DFT results

Formula  Symmetry  System  Theory  Remark  top zone-centre optical mode [cm⁻¹]  expt.
Pb2ZrTiO6  Cm, no. 8  -4.5% (010) biaxial strain  hybrid DFT (HSE06)  without LO-TO splitting  841  -
Mg2Zn2SSe3  P3m1, no. 156  -  DFT (r2SCAN)  without LO-TO splitting  372  -
AcSCl  F-43m, no. 216  -  BLYP+SOC  without LO-TO splitting  203  -
MgZn2Cl6  C2/m, no. 12  -  r2SCAN+D3(BJ)  without LO-TO splitting  339  -
In4NAs3  Amm2  -0.75% biaxial strain in the (001) plane  DFT (r2SCAN)  without LO-TO splitting  439  -
Si5C  P-6m2, no. 187  -  MEAM (force field)  without LO-TO splitting  828  -
Na2Cu2ZrTe4  C2/m  -  SevenNet-0 (machine-learned potential)  without LO-TO splitting  152  -
CaMg2Ag2  I4/mmm  +1% biaxial strain in the (100) plane  DFT (r2SCAN)  doubtful: the k-mesh, or the interpolation on it, may be too coarse; without LO-TO splitting  277  -
Zr2Ir  I4/mmm, no. 139  -  DFT (PBEsol)  without LO-TO splitting  236  -
K2MgGeO4  I-4, no. 82  -  DFT (r2SCAN)  without LO-TO splitting  792  -
Ag2PbO2  C2/c  +1.2% biaxial strain in the (010) plane  DFT (PBEsol)  without LO-TO splitting  476  -
Nb4ZnSnC2  P-6m2  -  SevenNet-0 (machine-learned potential)  without LO-TO splitting  564  -
Rh7Ga  Fm-3m, no. 225  ε_[001] = +0.8%, uniaxial  PET-MAD-S 1.6 (machine-learned potential)  without LO-TO splitting  269  -
Ba2Zn4AlGaPb2  Amm2, no. 38  -  DFT (r2SCAN)  without LO-TO splitting  241  -
TeSe2  C2/m, no. 12  ε_[001] = +2%, uniaxial  optB88-vdW  without LO-TO splitting  172  -
Ga5AlP2As4  R3, no. 146  ε_[1-100] = +1.2%, uniaxial  GFN1-xTB (tight binding)  without LO-TO splitting  359  -
chalcopyrite CdGeAs2  -  ε_[110] = -3%, uniaxial  DFT (PBEsol)  without LO-TO splitting  263  unstrained CdGeAs2 (I-42d): highest zone-centre phonon = 273.7 cm⁻¹ (room-temperature micro-Raman)
CsRbMg2Sb2  P4mm, no. 99  -  PET-OMAD-S (machine-learned potential)  without LO-TO splitting  248  -
Pb2GeSe2Te  P3m1  on the lattice of Pb2SnSe2Te  DFT (PBEsol)  without LO-TO splitting  152  -
CdHg5S4Te2  P3m1, no. 156  +3% [11-20] uniaxial strain, lateral dimensions fixed  PET-MAD-S 1.6+D3(BJ) (machine-learned potential)  without LO-TO splitting  270  -
MnCoNiCd  F-43m, no. 216  -  PET-OMat-S (machine-learned potential)  without LO-TO splitting  231  -
Ru4CuAl5  P-6m2, no. 187  -  DFT (PBEsol)  without LO-TO splitting  405  -
HfTi3Si2C6  P3m1, no. 156  -  DFT (r2SCAN)  without LO-TO splitting  812  -
HfGe2  Cmcm, no. 63  -4.5% (010) biaxial strain  DFT (PBEsol)  without LO-TO splitting  282  -